Calculated properties

crystal  symmetry  experimental value  theory  result
LuAgSe2  P-421m  -  hybrid DFT (HSE06)  calculated smallest valence-to-conduction band separation at the same k-point 1.88 eV
AlTiTaO$_6$  P4$_2$nm  -  DFT (r2SCAN)  calculated smallest valence-to-conduction band separation at the same k-point 2.48 eV
scandium indium fluoride (ScInF6)  Imma  -  hybrid DFT (HSE06)  calculated smallest valence-to-conduction band separation at the same k-point 8.08 eV
Mg$_3$WN$_4$  Pmn2$_1$  -  hybrid DFT (HSE06)  calculated smallest valence-to-conduction band separation at the same k-point 4.98 eV
Ba$_2$CaUO$_6$  R$\bar{3}$  -  hybrid DFT (HSE06)  calculated smallest valence-to-conduction band separation at the same k-point 4.14 eV
NaCu$_2$InI$_6$  C2  -  hybrid DFT (HSE06)  calculated smallest valence-to-conduction band separation at the same k-point 1.91 eV
Li$_2$ZnGe  F$\bar{4}$3m  -  hybrid DFT (HSE06)  calculated smallest valence-to-conduction band separation at the same k-point 1.32 eV
GaVMoO$_7$  P1  -  DFT-PBE  calculated smallest valence-to-conduction band separation at the same k-point 2.94 eV
Tl6PbI10  P-31c  -  hybrid DFT (HSE06)  calculated smallest valence-to-conduction band separation at the same k-point 1.84 eV
CrTi$_2$O$_6$  C2/m  -  r2SCAN+U  calculated smallest valence-to-conduction band separation at the same k-point 0.41 eV
beta-CsBiS$_2$  -  band gap 1.43 eV (β, CsSbS2 type)  HSEsol  calculated smallest valence-to-conduction band separation at the same k-point 2.50 eV; calculated E$_g$ (with SOC) 2.09 eV; density ρ 5.08 g/cm^3; energy relative to competing phases 21 meV/atom
CoGaS$_2$Cl  C222  -  DFT (r2SCAN)  calculated smallest valence-to-conduction band separation at the same k-point 1.72 eV
chromium(II) fluoride  I4/mcm  -  r2SCAN+U  calculated smallest valence-to-conduction band separation at the same k-point 3.46 eV
lithium carbonate  C222$_1$  Li2CO3 (C2/c): optical gap 7.5 eV (roughly, between 7.1 and 7.6 eV by the onset's assumed shape, at 295 K, by reflection electron energy loss spectroscopy)  hybrid DFT (HSE06)  calculated smallest valence-to-conduction band separation at the same k-point 7.60 eV
ReCl4  P21212  -  hybrid DFT (HSE06)  calculated smallest valence-to-conduction band separation at the same k-point 2.24 eV
BaAgTeF  P4/nmm  -  hybrid DFT (HSE06)  calculated smallest valence-to-conduction band separation at the same k-point 2.52 eV
Cs$_2$PbFe(CN)$_6$  Fm$\bar{3}$m  -  r2SCAN+rVV10  calculated smallest valence-to-conduction band separation at the same k-point 4.40 eV
Cs3LiSn4  Pmmn  -  DFT-PBE  calculated smallest valence-to-conduction band separation at the same k-point 0.99 eV
iridium diphosphide  P2$_1$/c  -  hybrid DFT (HSE06)  calculated smallest valence-to-conduction band separation at the same k-point 2.12 eV
Cu2CdI4  I-42m  -  DFT-PBE  calculated smallest valence-to-conduction band separation at the same k-point 1.23 eV
KAcTe$_2$  R$\bar{3}$m  -  hybrid DFT (HSE06)  calculated smallest valence-to-conduction band separation at the same k-point 2.98 eV
colquiriite-type LiSAF  -  optical gap 10.4 eV (optical absorption edge), density 3.45 g/cm³ (trigonal, 300 K)  hybrid DFT (HSE06)  calculated smallest valence-to-conduction band separation at the same k-point 9.72 eV; density ρ 3.38 g/cm^3; energy relative to competing phases -18 meV/atom
neighborite (sodium magnesium fluoride)  -  density 3.058 g/cm³ (neighborite, X-ray density)  r2SCAN0  calculated smallest valence-to-conduction band separation at the same k-point 10.89 eV; density ρ 3.18 g/cm^3; energy relative to competing phases -24 meV/atom
Tl$_2$Ag$_2$TeS  P2$_1$/m  -  hybrid DFT (HSE06)  calculated smallest valence-to-conduction band separation at the same k-point 1.31 eV